First-principles data

Ru3Hf3GeSi2 in P-62m, #189 by SevenNet-0 (machine-learned potential) → V/N 16 Å³/atom
B2 RhSc in Pm-3m, #221 by LAK → V/N 17 Å³/atom; vs experimental value: volume 16.45 Å³/atom (diffraction)
RuPdNi2B2 in Fmm2 by SevenNet-0 (machine-learned potential) → V/N 10 Å³/atom
SrAg2O2 in P-3m1, #164 by BLYP → V/N 17 Å³/atom
TaCu4Al3 in P4/mmm by PET-OMat-S (machine-learned potential) → V/N 14 Å³/atom
V3Se in I-42m, #121, +3% uniaxial strain parallel to [001] by PET-MAD-S 1.6 (machine-learned potential) → V/N 14 Å³/atom
Al3FeRu4 in P4/mmm, #123, -1.5% uniaxial strain parallel to [001] by GGA-PBEsol → V/N 13 Å³/atom
Co3Si in P63/mmc, #194, +3% uniaxial strain parallel to [1-100] by GGA-PBEsol → V/N 10 Å³/atom
NbC (niobium(IV) carbide) in P-6m2, #187 by PET-MAD-S 1.6 (machine-learned potential) → V/N 12 Å³/atom; vs experimental value: NbC (Fm-3m): volume 11.16 Å³/atom (diffraction)
tetragonal zircon BiVO4 in I41/amd, +1.2% biaxial strain in the (001) plane by PET-OMat-S (machine-learned potential) → V/N 15 Å³/atom; vs experimental value: unstrained BiVO4 (I41/amd): volume 14.63 Å³/atom (diffraction)
ZrPbSi2O7 in C2, #5 by r²SCAN → V/N 13 Å³/atom
Au5PtMnFe in Pmm2, #25 by r²SCAN → V/N 16 Å³/atom
PtCuPTe2 in Cmc21 by r²SCAN → V/N 22 Å³/atom
Ni3PtFe2 in P4/mmm, #123, (001)-plane biaxial strain: -0.8% by PET-OMat-S (machine-learned potential) → V/N 12 Å³/atom
ordered Hg0.25Zn0.75S0.25Se0.75 in Cm, #8 by Stillinger-Weber (force field) → V/N 23 Å³/atom
Ga7Ti in Fm-3m, #225, (001)-plane biaxial strain: +1% by r²SCAN → V/N 17 Å³/atom